{"formula": "Al₃Nb", "sg": "Cmmm, orthorhombic", "xc": "PBEsol", "remark": "without LO-TO splitting", "highest-frequency Γ mode without LO–TO splitting [1/cm]": 355}
{"formula": "CaO₆SrTi₂", "sg": "Pmm2, orthorhombic", "xc": "r2SCAN", "remark": "doubtful", "hole effective mass mh* harmonically averaged over directions [m0]": 1.280}
{"formula": "AlGaIn₄Sb₆", "sg": "P3m1, trigonal", "case": "(0001) in-plane biaxial strain of -0.8%", "xc": "PBE", "mean in-plane stress (negative in compression) [GPa]": -0.703}
{"formula": "GaIn2AsSb2", "sg": "Imm2", "xc": "PBE", "remark": "doubtful: it includes the strain energy of another functional's geometry", "formation enthalpy [eV atom⁻¹]": -0.2}
{"formula": "tetragonal BiLaOS₂", "xc": "PBE+D3(BJ)", "remark": "without LO-TO splitting", "highest-frequency Γ mode without LO–TO splitting [1/cm]": 492}
{"formula": "BInN₂", "sg": "P3m1, trigonal", "xc": "PBE", "remark": "doubtful: the cell is unstable against strain in DFT", "C11 [GPa]": -331.0, "C12 [GPa]": 658.0, "C13 [GPa]": 99.22, "C33 [GPa]": 520.3, "C44 [GPa]": 23.08}
{"formula": "Co₃SSeSn₂", "sg": "R3m, rhombohedral", "xc": "SevenNet-l3i5 (machine-learned potential)", "C44 [GPa]": 20.03}
{"formula": "GaLaLi₂", "sg": "Fm3̄m, cubic", "xc": "MACE-MPA-0 (machine-learned potential)", "average volume per atom [A^3/atom]": 20}
{"formula": "HfMoPt₈", "sg": "P1̄, triclinic", "xc": "r2SCAN", "average DOS within approximately ±0.2 eV of the Fermi level [states/eV per atom]": 0.973}
{"formula": "O₈Si₃Ti", "sg": "P4̄m2, tetragonal", "xc": "r2SCAN", "formation enthalpy [eV atom⁻¹]": -3.0}
{"formula": "Ge₄SSe₂Te", "sg": "Pm, monoclinic", "xc": "rSCAN", "hole effective mass mh* harmonically averaged over directions [m0]": 0.451}
{"formula": "Ge₂O₈SiSn", "sg": "C2/m, monoclinic", "case": "ordering with C2/m symmetry, 33% of pairs unlike", "xc": "RPBE", "electron band mass [m0]": 0.27}
{"formula": "CuGa₈Lu₂", "sg": "P4/mmm, tetragonal", "xc": "PBE", "average DOS within approximately ±0.4 eV of the Fermi level [states/eV per atom]": 0.372, "Hill shear modulus [GPa]": 33.78, "aggregate Young's modulus Y (VRH) [GPa]": 87.30, "C11 [GPa]": 116.8, "C12 [GPa]": 39.46, "C13 [GPa]": 49.45}
{"formula": "Ag₉BiInSn", "sg": "Amm2, orthorhombic", "xc": "MACE-MPA-0 (machine-learned potential)", "average volume per atom [A^3/atom]": 20}
{"formula": "Na2NiGeO4", "sg": "Pc", "xc": "r2SCAN", "maximum spin magnetic moment on a single atom [Bohr magnetons]": 1.690}
{"formula": "CSi₄Sn₃", "sg": "Pm, monoclinic", "xc": "MACE-MPA-0 (machine-learned potential)", "bulk modulus B [GPa]": 73}
{"formula": "Al₃NiTi₂", "sg": "P6₃/mmc, hexagonal", "xc": "PBE", "formation enthalpy [eV atom⁻¹]": -0.5}
{"formula": "HfS₈Sn₃", "case": "ultrathin sheet", "xc": "rSCAN", "CBM depth below vacuum [eV]": 5.9}
{"formula": "BP", "sg": "P6₃/mmc, hexagonal", "experiment": "BP (F-43m): volume 11.68 Å³/atom (diffraction)", "xc": "GFN1-xTB (tight binding)", "remark": "doubtful: it relaxed to a cell whose proportions differ from the given one's by over 8%", "average volume per atom [A^3/atom]": 11}
{"formula": "C₆Mo₅W", "sg": "Amm2, orthorhombic", "case": "uniaxially strained by -1% along [001]", "xc": "PBE", "average DOS within approximately ±0.4 eV of the Fermi level [states/eV per atom]": 0.211}
{"formula": "antiperovskite CFe₃Ga", "xc": "PBEsol", "bulk modulus B [GPa]": 251}
{"formula": "AgCo₃", "sg": "P6̄m2, hexagonal", "xc": "PBE", "average DOS within approximately ±0.2 eV of the Fermi level [states/eV per atom]": 0.966, "Fermi-surface average of vF [10⁵ m/s]": 2.874, "spin polarization ratio near the Fermi energy [%]": -66.66, "maximum spin magnetic moment on a single atom [Bohr magnetons]": 1.704}
{"formula": "Mg₂Na₄S₃Se", "sg": "Amm2, orthorhombic", "xc": "SevenNet-l3i5 (machine-learned potential)", "E − E(Fmm2 ordering) [meV per atom]": 1.660}
{"formula": "B₂CoNi", "sg": "P2₁/m, monoclinic", "case": "uniaxially strained by -0.5% along [100]", "xc": "PET-OMAD-S (machine-learned potential)", "ΔE vs. the undeformed cell [meV per atom]": 0.211, "tension-positive uniaxial stress [GPa]": -1.771}
{"formula": "AlBIn₂N₄", "sg": "Cm, monoclinic", "xc": "PBEsol", "mass per unit volume [g/cc]": 5.873, "average distance from each atom to its closest neighbor [Å]": 1.791, "unit-cell parameter a [Å]": 11.40, "unit-cell parameter b [Å]": 3.173, "lattice constant c [Å]": 5.611, "lattice angle β of the conventional cell [°]": 115.6}
{"formula": "dhcp Ag", "experiment": "volume 18.04 Å³/atom (diffraction)", "xc": "PBEsol", "average volume per atom [A^3/atom]": 17}
{"formula": "Al₂As₃Ga₂P", "sg": "P4̄m2, tetragonal", "case": "(001) in-plane biaxial strain of +0.5%", "xc": "r2SCAN", "average volume per atom [A^3/atom]": 22}
{"formula": "AlLi₂Tl", "sg": "Fm3̄m, cubic", "xc": "r2SCAN+rVV10", "average DOS within approximately ±0.2 eV of the Fermi level [states/eV per atom]": 0.285}
{"formula": "MgMn₆Sn₆", "sg": "P6/mmm, hexagonal", "case": "FM state", "xc": "r2SCAN", "remark": "doubtful", "average volume per atom [A^3/atom]": 19}
{"formula": "CoFe3B4", "sg": "Pm", "xc": "LDA (VWN)", "net spin moment [μB/atom]": 0.4}
{"formula": "Pb2SnTiO6", "sg": "P4mm", "case": "-1.2% uniaxial strain along [110]", "xc": "PET-MAD-S 1.6 (machine-learned potential)", "average volume per atom [A^3/atom]": 13}
{"formula": "vacancy-ordered double perovskite Cl₆Cs₂Te", "case": "(001) in-plane biaxial strain of +1%", "xc": "PBEsol", "remark": "doubtful", "hole effective mass mh* harmonically averaged over directions [m0]": 2.461}